* MnAs2O6 (P6_3/mcm): r2SCAN+U formation energy -1.63 eV/atom
* K2Au2TiTe4 (I222): hybrid DFT (HSE06) theoretical band gap 1.36 eV
* LiRh3Ga2 (Cmmm), neutral Ga vacancy, Ga-rich: DFT (r2SCAN) formation energy 3.92 eV
* ScGa3 (I4/mmm): a learned potential, on a structure that the potential relaxed and DFT didn't volume by a learned potential, on a structure that it relaxed and DFT didn't 17.40 Å³ per atom, formation energy by a learned potential, on a structure that it relaxed and DFT didn't -0.465 eV per atom, energy above rivals by a learned potential, on a structure that it relaxed and DFT didn't 59 meV per atom [observed: ScGa3 (Pm-3m): volume 17.17 Å³/atom (diffraction)]
* delta-Gd2Si2O7 (Pnma): DFT (r2SCAN) (remark: the magnetic order is undecided) largest atomic moment 6.86 μB, magnetisation 0.00 T, lead of parallel spins over the best other order 0.0 meV per magnetic atom
* K2ZnSe2 (Ibam), (100) surface: DFT (r2SCAN) surface energy 0.30 J/m2
* beta-brass (CuZn), (111)-oriented surface: DFT (r2SCAN) surface energy 1.52 J/m2
* Li3GaN2 (Ia-3): DFT (r2SCAN) density 3.59 g/cm³, energy above competing phases -151 meV/atom, cohesive energy 3.51 eV/atom [observed: density 3.35 g/cm³ (powder)]
* SrSc7In7TiF48 (P1): r2SCAN0 theoretical band gap 7.14 eV
* Ni4GeTe7 (P3m1): DFT (r2SCAN) magnetic moment 0.00 μB/atom
* AgFeW2O8 (P2/c): r2SCAN+U bulk modulus 119 GPa
* Al4Si2C5 (C2/c): DFT (r2SCAN) theoretical least direct gap 1.85 eV